DFT results

ZnNa2Ge2S6 (space group Cc) by vdW-DF-cx => formation energy from the elements -0.74 eV per atom
PbF2 (space group Fm-3m) by optB86b-vdW => unit-cell edge length a 5.940 Å; vs measured: a = 5.927 Å (β, fluorite type)
distorted inverse spinel VCuLiO4 by HSE => ε_inf 4.12
CdCl2 (space group R-3m) by r2SCAN+D4 => volume 25.1 Å3/atom; vs measured: volume 24.94 Å³/atom (diffraction)
AuRbI3 (space group C2/m) by vdW-DF3-opt2 => unit-cell edge length a 13.201 Å, unit-cell parameter b 7.883 Å, c 8.591 Å, angle between the a and c axes 118.26 °; vs measured: a = 13.447, b = 7.873, c = 8.767 Å (single crystal, 200 K, single-crystal X-ray diffraction, on the paper's own axes)
GaTb4SbS9 (space group Aea2) by rev-vdW-DF2 => volume 21.8 Å3/atom; vs measured: volume 21.94 Å³/atom (293 K, diffraction)
chalcopyrite CdGeP2 (space group I-42d) by r²SCAN => formation energy from the elements -0.17 eV per atom; vs measured: formation enthalpy -97.2 kJ/mol
B2 YMg (space group Pm-3m) by GGA-PBEsol => volume 26.6 Å3/atom; vs measured: volume 27.20 Å³/atom (diffraction)
NaGe3P3 (space group Pmc21), on the r2SCAN structure by CAM-B3LYP => calculated Eg^dir 4.62 eV
BiAgCs2Cl6 double perovskite (space group Fm-3m), on the r2SCAN+rVV10 structure by an optimally tuned hybrid with spin-orbit coupling => calculated Eg^dir 3.85 eV
Ba4B11O20F (space group Cmc21) by PBE0 => calculated bandgap energy 7.42 eV
demicheleite-(I) (BiSI) (space group Pnma), on the r2SCAN+rVV10 structure by DD-r2SCANH with spin-orbit coupling => calculated bandgap energy 1.83 eV; vs measured: optical gap 1.64 eV (optical absorption)